First-principles data

Compound, Space group, System, Functional, Mean atomic volume [Å³/atom], lab value
hafnium vanadium platinum selenide HfVPtSe6, P3m1, -, PBE+D3(BJ), 21, -
rhombohedral antimony, R-3m, pressurized to 6 GPa, GGA-PBE, 28, "Sb (R-3m) at ambient pressure: volume 29.99 Å³/atom (78 K, diffraction)"
B6N5P, R3, -3.6% (0001) biaxial strain, PET-OMat-S (machine-learned potential), 6, -
β-molybdenum disilicide, -, +2% (0001) biaxial strain, PET-OMat-S (machine-learned potential), 14, unstrained MoSi2 (I4/mmm): volume 13.42 Å³/atom (diffraction)
RuWN2, R-3m, -, PET-OMAD-S (machine-learned potential), 10, -
Hg2TeS, R-3m, -, DFT-LDA, 23, -
lead mercury telluride PbHgTe2, R-3m, pressurized to 2 GPa, r²SCAN, 30, -
strontium titanium lead oxide Sr2TiPbO6, P4/mmm, pressurized to 3 GPa, GGA-PBE, 14, -
strontiofluorite (strontium fluoride), -, -, GGA-PBEsol, 16, volume 15.54 Å³/atom (diffraction)
hexagonal tungsten carbide, -, -, CHGNet 0.3.0 (machine-learned potential), 11, "volume 10.38 Å³/atom (300 K, diffraction)"
Hf2N2O, Cmc21, -, r²SCAN, 20, -
sodium tin arsenide NaSn2As2, R-3m, -0.75% (0001) biaxial strain, r²SCAN, 26, unstrained NaSn2As2 (R-3m): volume 25.55 Å³/atom (diffraction)
scandium yttrium aluminum nitride ScY2AlN4, P-42m, -, GGA-PBE, 15, -
Mg2LaNi9, R-3m, -1% biaxial strain in the (0001) plane, GGA-PBEsol, 13, -
Ge3C, R3m, -, r²SCAN, 17, -
tin lead silicide Sn2PbSi, P3m1, pressurized to 4.5 GPa, GGA-PBE, 31, -
lithium manganese iron oxide LiMn3Fe2O8, R3m, pressurized to 6 GPa, SevenNet-l3i5 (machine-learned potential), 10, -
In4Se3S, P3m1, -, PBEsol+D3, 27, -
SiSn, Amm2, -, MACE-MPA-0 (machine-learned potential), 28, -
wurtzite CuCl, P63mc, -, MACE-MPA-0 (machine-learned potential), 20, volume 21.25 Å³/atom (diffraction)
beta-gallium(II) sulfide, P63/mmc, -0.8% (0001) biaxial strain, PET-OMat-S+D3(BJ) (machine-learned potential), 21, unstrained GaS (P63/mmc): volume 21.57 Å³/atom (diffraction)
MnFeCo6, P4/mmm, +1.6% biaxial strain in the (110) plane, SevenNet-0 (machine-learned potential), 11, -
copper cadmium tin oxide Cu2CdSnO4, P4mm, -, MACE-MPA-0 (machine-learned potential), 15, -
Y2TaNbO8, C2, -, MACE-MPA-0 (machine-learned potential), 13, -
Al3Ga3As2PSb3, P31c, -, PET-OMat-S+D3(BJ) (machine-learned potential), 25, -
BiSbSeTe2, R3m, +2.4% uniaxial strain parallel to [0001], PET-MAD-S 1.6+D3(BJ) (machine-learned potential), 32, -
CrCS, Pmn21, -0.8% (001) biaxial strain, GGA-PBEsol, 11, -
tin germanide SnGe3, P-4m2, +1% (100) biaxial strain, DFT-LDA, 25, -
Ta3CN2, Imm2, Imm2 order with 50% unlike pairs, GGA-PBEsol, 11, -
LaAuIn intermetallic, P-62m, -, GGA-PBE, 26, volume 24.79 Å³/atom (diffraction)
GeSi2O6, C2, +0.5% uniaxial strain along [010], rigid-ion Morse (force field), 14, -
RuCo3Ge2Si2, Cm, -2% biaxial strain in the (001) plane, GGA-PBE, 13, -